Simulation summary

half-Heusler lithium zinc phosphide; LAK; calculated band gap in LAK 2.06 eV [measured: band gap 2.04 eV (optical measurement at room temperature)]